{"formula": "orthorhombic Cu3Dy2KS5", "sg": "No. 63", "xc": "r2SCAN+rVV10", "formation enthalpy [eV atom⁻¹]": -1.5}
{"formula": "orthorhombic K3VO4 (tripotassium orthovanadate)", "sg": "No. 62", "case": "ISPIN = 1", "xc": "r2SCAN+U", "formation enthalpy [eV atom⁻¹]": -2.3}
{"formula": "Hf2GaSb3", "sg": "P-4m2", "xc": "rev-vdW-DF2", "formation enthalpy [eV atom⁻¹]": -0.5}
{"formula": "orthorhombic MgSe3Zn2", "sg": "No. 36", "xc": "HSE06", "formation enthalpy [eV atom⁻¹]": -1.0}
{"formula": "orthorhombic GeScSe3", "sg": "No. 36", "xc": "r2SCAN", "formation enthalpy [eV atom⁻¹]": -1.0}
{"formula": "omeiite (As2Os)", "xc": "HSE06", "formation enthalpy [eV atom⁻¹]": -0.4}
{"formula": "monoclinic S2Sb2Te", "sg": "No. 12", "xc": "r2SCAN+rVV10", "formation enthalpy [eV atom⁻¹]": -0.2}
{"formula": "CaV2O6", "sg": "C2/m", "xc": "r2SCAN", "formation enthalpy [eV atom⁻¹]": -2.8, "measured": "formation enthalpy = -2329.3 kJ/mol (single crystal, 298 K)"}
{"formula": "monoclinic Al10MgO16", "sg": "No. 12", "xc": "r2SCAN", "formation enthalpy [eV atom⁻¹]": -3.2}
{"formula": "TmCrB4", "sg": "Pbam", "xc": "r2SCAN", "formation enthalpy [eV atom⁻¹]": -0.7}
{"formula": "tetragonal Ag2GeMgS4", "sg": "No. 111", "xc": "r2SCAN", "formation enthalpy [eV atom⁻¹]": -0.6}
{"formula": "rhombohedral Ba2NNa", "sg": "No. 160", "xc": "r2SCAN", "formation enthalpy [eV atom⁻¹]": -0.4}
{"formula": "orthorhombic platinum monosilicide", "sg": "No. 62", "xc": "r2SCAN", "formation enthalpy [eV atom⁻¹]": -0.7, "measured": "formation enthalpy = -120 kJ/mol (298.15 K)"}
{"formula": "orthorhombic NTi2Zn", "sg": "No. 63", "xc": "r2SCAN", "formation enthalpy [eV atom⁻¹]": -1.2}
{"formula": "triclinic As2MgNiO6", "sg": "No. 1", "xc": "r2SCAN+U", "formation enthalpy [eV atom⁻¹]": -1.7}
{"formula": "Ba2ZnMoO6", "sg": "Fm-3m", "xc": "r2SCAN", "formation enthalpy [eV atom⁻¹]": -2.6}
{"formula": "cubic MgMo2O4", "sg": "No. 227", "xc": "r2SCANh", "formation enthalpy [eV atom⁻¹]": -2.1}
{"formula": "orthorhombic LiBH4 (lithium tetrahydridoborate)", "sg": "No. 40", "xc": "r2SCAN", "formation enthalpy [eV atom⁻¹]": -0.4, "measured": "LiBH4 (Pnma): formation enthalpy = -45.6 kcal/mol (298 K)"}
{"formula": "tetragonal Be3Fe", "sg": "No. 139", "case": "ISPIN = 1", "xc": "r2SCAN", "formation enthalpy [eV atom⁻¹]": -0.1}
{"formula": "Sc2InN", "sg": "P63/mmc", "xc": "r2SCAN", "formation enthalpy [eV atom⁻¹]": -1.3}
{"formula": "cubic La2Zr2O7 (lanthanum zirconium oxide)", "sg": "No. 227", "xc": "r2SCAN", "formation enthalpy [eV atom⁻¹]": -3.8, "measured": "formation enthalpy = -4102 kJ/mol (powder, 298 K, high-temperature oxide melt drop solution calorimetry)"}
{"formula": "hexagonal GaNi3Ta2", "sg": "No. 194", "xc": "r2SCAN", "formation enthalpy [eV atom⁻¹]": -0.3}
{"formula": "orthorhombic Ge2RuY3", "sg": "No. 62", "xc": "r2SCAN", "formation enthalpy [eV atom⁻¹]": -0.8}
{"formula": "tetragonal CrO4Pt", "sg": "No. 109", "xc": "r2SCAN+U", "formation enthalpy [eV atom⁻¹]": -1.4}
{"formula": "thiospinel magnesium thiochromite", "xc": "HSE06", "formation enthalpy [eV atom⁻¹]": -1.2}
{"formula": "ScFe3Co8Ga4", "sg": "R-3m", "xc": "r2SCAN", "formation enthalpy [eV atom⁻¹]": -0.3}
{"formula": "orthorhombic CrDy3S6", "sg": "No. 58", "xc": "r2SCAN", "formation enthalpy [eV atom⁻¹]": -2.1}
{"formula": "orthorhombic CoGe2Pr", "sg": "No. 63", "xc": "r2SCAN+rVV10", "formation enthalpy [eV atom⁻¹]": -0.7}
{"formula": "rhombohedral CFPa", "sg": "No. 166", "xc": "r2SCAN", "formation enthalpy [eV atom⁻¹]": -2.0}
{"formula": "C15 Zn2Zr", "sg": "No. 227", "case": "ISPIN = 1", "xc": "r2SCAN", "formation enthalpy [eV atom⁻¹]": -0.3, "measured": "Zn2Zr (Fd-3m): formation enthalpy = -148 kJ/mol (298 K)"}
{"formula": "AgAl3As2Te2", "sg": "P-4m2", "xc": "r2SCAN+rVV10", "formation enthalpy [eV atom⁻¹]": -0.5}
{"formula": "monoclinic O9V4Zn2", "sg": "No. 15", "xc": "r2SCAN+U", "formation enthalpy [eV atom⁻¹]": -2.3}